Computed values

Task: estimate the r2SCAN result for a substitutionally disordered alloy of Ca₂.₅Sr₂.₅Si₃ (space group I4/mcm).
Answer: mixing energy 15.8 meV/atom, interaction parameter 0.101 eV per shared site, density 2.83 g/cm³ and volume above Vegard's law 0.2 %

Q: What does r2SCAN with HSE06 band edges give for a Fe-for-Ge substitution (Fe_{Ge}) in beta-NaFeO2-type CdGeN₂ (remark: further charges may be stable)?
A: The transition level above valence band (+2/+1) is 0.85 eV, the transition level below conduction band (+2/+1) is 1.42 eV, the transition level above valence band (+1/0) is 1.27 eV, the transition level below conduction band (+1/0) is 0.99 eV, the transition level above valence band (0/-1) is 1.66 eV and the transition level below conduction band (0/-1) is 0.60 eV.

Task: estimate the HSE06 result for a F-for-Se substitution (F_{Se}) in cristobalite-like GeSe₂ (space group I-42d).
Answer: transition level above valence band (+1/0) 1.09 eV, transition level below conduction band (+1/0) 1.37 eV, transition level above valence band (0/-1) 1.28 eV and transition level below conduction band (0/-1) 1.18 eV

When Co3V2O8 (Cmce) is measured, the volume is 11.07 Å³/atom (diffraction).
Task: estimate the r2SCAN+U result for orthorhombic cobalt vanadium oxide (Co₃V₂O₈) (space group Cmc2₁).
Answer: volume 11.1 Å³ per atom

Q: What does r2SCAN with HSE06 band edges give for a N interstitial (Nᵢ) in alpha-Al₂O₃ (remark: further charges may be stable)?
A: The emission width at 300 K (electron capture at charge 0) is 0.97 eV.

Task: estimate the r2SCAN result for a (20-1) slab of monoclinic zinc hafnium oxide (Zn₂HfO₄) (space group C2/m) (outermost layer O, subsurface Zn, from the bulk band edges).
Answer: ionization potential 7.29 eV

Q: What does r2SCAN+rVV10 give for the (101) tetragonal Sr-Pd-Bi compound SrPd₂Bi₂ surface (space group P4/nmm) (outermost layer PdBi, subsurface PdBi and Sr)?
A: The tensile surface stress averaged over directions is 1.4 N/m.

Task: estimate the r2SCAN result for the (100) CsCl-type HfRu surface (outermost layer half a plane of Ru, subsurface Hf).
Answer: work function 3.24 eV